[HSE06] Ca2AsBr (space group R-3m, rhombohedral): calculated E_gap = 2.20 eV
[rev-vdW-DF2] HgP (mercury phosphide) (space group C2/m, monoclinic): calculated E_gap = 0.00 eV
[r2SCAN] VMn3P4 (vanadium manganese phosphide) (space group Pm, monoclinic): calculated E_gap = 0.00 eV
[HSE06] BaSi2-type barium digermanide: calculated E_gap = 0.99 eV; vs measured: band gap = 1.0 eV (orthorhombic)
[r2SCAN] Sc31HfAg32 (space group Im-3m): calculated E_gap = 0.00 eV
[DD-RSH-CAM with spin-orbit coupling] orthorhombic barium germanate: calculated E_gap = 7.64 eV
[evGW0] ordered Mg0.4Cd0.6Se (space group I-4m2, tetragonal): calculated E_gap = 2.83 eV
[HSE06] Al3O3(PO4) (space group R3m): calculated E_gap = 7.42 eV
[r2SCAN+rVV10] Mg2HgSe3 (space group Cc): calculated E_gap = 1.72 eV
[HSE06] RbPbAsO4 (space group P21/m, monoclinic): calculated E_gap = 4.64 eV
[r2SCAN] SrHgSiSe4 (space group Ama2, orthorhombic): calculated E_gap = 1.88 eV
[DD-RSH-CAM with spin-orbit coupling] SnGeS3 (space group P21/c): calculated E_gap = 2.45 eV; vs measured: band gap = 2.23 eV
[r2SCAN] Ti4GeN2 (space group P63/mmc): calculated E_gap = 0.00 eV
[r2SCAN] Ca2YO3 (calcium yttrium oxide) (space group Immm, orthorhombic): calculated E_gap = 0.00 eV
[HSE06] NaTiO(BO3) (space group Pnma): calculated E_gap = 3.57 eV
[HSE06] Sm3TaO4Br6 (space group P63/m, hexagonal) (remark: 4f levels left out): calculated E_gap = 3.88 eV